Calculated properties

Within MACE-MPA-0 (machine-learned potential), MoSi2C3 (space group Imm2) (-0.75% uniaxial strain along [100]) is found to have a V/N of 11 A^3/atom.
CuSb4AlTe8 (space group C2/m, monoclinic) (-2% uniaxial deformation along [010]) was studied in rev-vdW-DF2, where its V/N equals 29 A^3/atom.
Ga2AsCl (space group Pmn21, orthorhombic) (under biaxial strain of -2% in the (001) plane) was studied in PET-MAD-S 1.6 (machine-learned potential), where its V/N equals 26 A^3/atom.
Within DFT (PBEsol), SnSi3O8 (space group Cmmm) is found to have a V/N of 9 A^3/atom.
Ge2STe (space group Pm) was studied in PET-MAD-S 1.6 (machine-learned potential), where its V/N equals 27 A^3/atom.
Within DFT (PBEsol), TaMo (space group Pm-3m) is found to have a V/N of 16 A^3/atom.
Within DFT (PBEsol), ordered PdGe0.5Si0.5 (space group P21, monoclinic) is found to have a V/N of 15 A^3/atom.
ZnSnO3 (space group R3m, rhombohedral) (under biaxial strain of +1.2% in the (0001) plane) was studied in rev-vdW-DF2, where its V/N equals 12 A^3/atom.
Within DFT (PBEsol), PdNiSi2 (space group Pmn21, orthorhombic) (-1.2% uniaxial deformation along [010]) is found to have a V/N of 13 A^3/atom.
Within r2SCAN meta-GGA, CoNi4Si10 (space group I4/m, tetragonal) (under biaxial strain of -1% in the (001) plane) is found to have a V/N of 13 A^3/atom.
Si2CGe (space group P-4m2) (-2% uniaxial strain along [100]) was studied in GFN1-xTB (tight binding), where its V/N equals 16 A^3/atom.
Within PET-OMAD-S (machine-learned potential), AgInPBr (space group P2/m) (at 6 GPa) is found to have a V/N of 20 A^3/atom.
Nb2WMoSe8 (space group Pmm2) was studied in GFN1-xTB (tight binding), where its V/N equals 19 A^3/atom.
Within DFT-LDA, ordered NiSi0.25Ge0.75 (space group Pmn21, orthorhombic) (-1.5% uniaxial deformation along [001]) is found to have a V/N of 12 A^3/atom.
Within r2SCAN meta-GGA, La2O3 (space group P-4m2, tetragonal) is found to have a V/N of 19 A^3/atom. In experiments on La2O3 (Ia-3), the volume is 18.62 Å³/atom (diffraction).
AgLiS (space group Cmcm, orthorhombic) was studied in DFT-LDA, where its V/N equals 17 A^3/atom.
cubic CaHfO3 was studied in DFT (PBE), where its V/N equals 14 A^3/atom.
Within GFN1-xTB (tight binding), Sn5Ge11 (space group P3m1) is found to have a V/N of 27 A^3/atom.
Within MACE-MPA-0 (machine-learned potential), SrZr3O6 (space group P4/mmm, tetragonal) is found to have a V/N of 14 A^3/atom.
Within PBE+D3(BJ), ordered MoS1.5Te0.5 (space group P3m1, trigonal) (under biaxial strain of -4.5% in the (0001) plane) is found to have a V/N of 17 A^3/atom.
Within GFN1-xTB (tight binding), CSi3 (space group P3m1) is found to have a V/N of 16 A^3/atom.
LaY4N5 (space group R-3m, rhombohedral) (under biaxial strain of +1% in the (0001) plane) was studied in DFT (PBE), where its V/N equals 16 A^3/atom.
BaPd2P2 (space group P4/mmm, tetragonal) was studied in DFT (PBEsol), where its V/N equals 20 A^3/atom.
Within MACE-MPA-0+D3(BJ) (machine-learned potential), ordered Sn0.125Si0.875C (space group Cm, monoclinic) (under biaxial strain of -0.5% in the (001) plane) is found to have a V/N of 11 A^3/atom.